Computed values

ordered In0.6Ga0.4P (No. 44) by LDA => electron effective mass m* 0.06 mₑ
SiGe3C4 (Cm) by PBEsol => electron effective mass m* 0.52 mₑ
Ge2O3 (R-3), sheet, 1 layer by r²SCAN+rVV10 => electron effective mass m* 0.61 mₑ
ScIn2AlGaN5 (No. 8) by optB86b-vdW => electron effective mass m* 0.23 mₑ
LiH3Si2O6 (Fdd2) by r²SCAN+D3(BJ) => electron effective mass m* 0.51 mₑ
CaInO2Cl (No. 12) by OFR2 => electron effective mass m* 0.41 mₑ
Al2InGaTe2Se2 (No. 6) by r²SCAN+D3(BJ) => electron effective mass m* 0.17 mₑ
In2SiS3 (No. 2), 2D sheet, 1 layer thick by HISS (remark: doubtful) => electron effective mass m* 0.73 mₑ
chalcopyrite cadmium germanium diarsenide (No. 122) by LMBJ => electron effective mass m* 0.05 mₑ [lab value: electron mass 0.02 m_e]
Cs5HF4 (No. 87) by PBEsol+D3(BJ) => electron effective mass m* 0.77 mₑ
AgZn2GaS4 (No. 121) by PBEsol => electron effective mass m* 0.15 mₑ
yttrium(III) bromide (No. 148), 2D sheet, 1 layer thick by r²SCAN+D3(BJ) => electron effective mass m* 1.30 mₑ
GaSF (No. 58), 2D sheet, 3-layer slab by r2SCAN => electron effective mass m* 0.33 mₑ
Sc2BiSbO8 (No. 65) by TM => electron effective mass m* 0.29 mₑ
AlIn5Sb6 (No. 157) by HSE06 => electron effective mass m* 0.04 mₑ
Rb2OsO4 (I-42m) by PBEsol => electron effective mass m* 2.94 mₑ
Al3BAs3P (No. 8) by r2SCAN => electron effective mass m* 0.38 mₑ
HfZrSiGeO8 (No. 119) by SOGGA (remark: doubtful) => electron effective mass m* 0.73 mₑ
NaLi2Lu3Rh3Sb3 (Imm2) by PBEsol (remark: doubtful: two programs disagree under PBEsol) => electron effective mass m* 1.34 mₑ
NbVO5 (No. 11) by r²SCAN+D3(BJ) => electron effective mass m* 2.06 mₑ
Sr2CaAsPO8 (No. 160) by PBEsol => electron effective mass m* 0.47 mₑ
CaMoO4 (P4/nbm) by HSE03 => electron effective mass m* 1.50 mₑ
ordered SrTe2.5Se0.5 (No. 35) by r²SCAN+rVV10 (remark: doubtful) => electron effective mass m* 0.28 mₑ
ordered Sn0.5Si2.5N4 (No. 6) by HSE06 => electron effective mass m* 0.51 mₑ
HfSiO4 (I41md) by r²SCAN+rVV10 => electron effective mass m* 1.41 mₑ
HfSeHBr (No. 160), 2D sheet, 2-layer slab by HISS+SOC => electron effective mass m* 1.42 mₑ
Sr6Se2Te3S (No. 8) by HSE06 (remark: doubtful) => electron effective mass m* 0.37 mₑ
CsIBr (No. 8) by r²SCAN+D3(BJ)-ATM+SOC (remark: doubtful) => electron effective mass m* 0.81 mₑ
SrCaGeS4 (No. 43) by LDA => electron effective mass m* 0.64 mₑ
magnesium hafnate (No. 148) by r2SCAN (remark: doubtful: two programs disagree under PBEsol) => electron effective mass m* 2.06 mₑ
NbSe2Br2 (No. 12), 2D sheet, 2-layer slab by LDA => electron effective mass m* 1.14 mₑ
AlGa5Si6P6 (Cm) by r²SCAN+D4 (remark: doubtful) => electron effective mass m* 0.34 mₑ